Computed values

## CuPt-ordered In2PAs [R3m], (11-20) facet, 10.6 Å thick layer
DFT-HSE06 results
calculated smallest direct gap: 1.601 eV

## InGaNAs [P3m1], (11-20) facet, 5.7 Å thick layer
DFT-PBE results
calculated smallest direct gap: 0.697 eV

## YAlO3 [R-3c]
HSE06@PBE results
calculated smallest direct gap: 7.032 eV

## open-framework Si (Si24), (001) facet, 19.0-Å-thick slab passivated with hydrogen
DFT-HSE06 results
calculated smallest direct gap: 1.139 eV
observed: bulk Si (Cmcm): smallest direct gap = 1.39 eV (powder, optical absorption edge)

## MgO, thin (10-10)-oriented layer, ~14 Å thick
HSE06@PBE results
calculated smallest direct gap: 4.632 eV

## MoSSe [P63mc]
HSE06@PBE results
calculated smallest direct gap: 2.214 eV

## GeSiO4 [C2221], (110) facet, 5.1 Å thick layer
HSE06@PBE results
calculated smallest direct gap: 6.173 eV

## Sb2Se3 [Pnma]
PBE+D3(BJ) results
calculated smallest direct gap: 0.818 eV
observed: smallest direct gap = 1.17 eV (orthorhombic, 298 K)

## K4OI2 [I4/mmm], (100) facet, 13.4 Å thick layer
PBE+D3(BJ) results
calculated smallest direct gap: 1.224 eV

## alpha-CaH2, (010) facet, 5.3 Å thick layer
DFT-HSE06 results
calculated smallest direct gap: 4.054 eV

## PbBrI [P3m1], nanosheet, 1L
DFT (LDA) results
calculated smallest direct gap: 2.918 eV

## WMoTe4 [Cm], nanosheet, 1L
r2SCAN+rVV10 results
calculated smallest direct gap: 1.171 eV

## FeSbS [P21/c]
DFT-PBEsol results
calculated smallest direct gap: 0.672 eV

## Ag2S [P43212], (100) facet, 4.5 Å thick layer
r2SCAN+SOC results
calculated smallest direct gap: 0.787 eV
observed: bulk Ag2S (P21/c): band gap = 1.06 eV

## Na2Te [Fm-3m]
HSE06@PBE results
calculated smallest direct gap: 2.741 eV

## GaP, (110) facet, 17.5 Å thick layer
DFT-r2SCAN results
calculated smallest direct gap: 2.003 eV
observed: bulk GaP (F-43m): smallest direct gap = 2.88 eV (0 K)

## rock-salt CsF [Fm-3m]
HSE06@PBE results
calculated smallest direct gap: 7.701 eV

## rutile TiO2, (110) facet, 12.9 Å thick layer
DFT-PBEsol results
calculated smallest direct gap: 2.082 eV
observed: bulk TiO2 (rutile, P42/mnm): smallest direct gap = 3.2 eV

## GaN, (10-10) facet, 8.3 Å thick layer
HSE06@PBE results
calculated smallest direct gap: 2.832 eV
observed: bulk GaN (wurtzite, P63mc): band gap = 3.39 eV (298 K)

## ilmenite-type ZnSnO3 [R-3], (0001) surface, 19.1 Å film
WC results
calculated smallest direct gap: 1.579 eV
observed: bulk ZnSnO3 (R-3): band gap = 3.7 eV (powder, optical absorption)

## In5GaN6 [P31m], (10-10) facet, 15.6 Å thick layer
DFT-HSE06 results
calculated smallest direct gap: 1.188 eV

## CdSiAs2, thin (11-20)-oriented layer, approximately 8 Å thick, indexed in the ordered unit cell, with Sb on the outermost As sites
DFT-PBE results
calculated smallest direct gap: 0.432 eV

## Sb2Te3 [Pnma], nanosheet, 2L
HSE06@PBE results
calculated smallest direct gap: 0.969 eV

## ZnCd3Se4 [I-42m], nanosheet, 3L
DFT (LDA) results
calculated smallest direct gap: 1.004 eV